Simulation summary

Crystal	Space group	Theory	Remark	Result	experiment
iron lead fluoride (Fe7Pb7F34)	No. 12	r²SCAN	not the ground state	atomic volume 14 Å³ per atom	volume 14.24 Å³/atom (diffraction)
Ta2NbN3	P-6	LAK	doubtful: it includes the strain energy of another functional's geometry	formation energy from the elements -1.3 eV atom⁻¹	-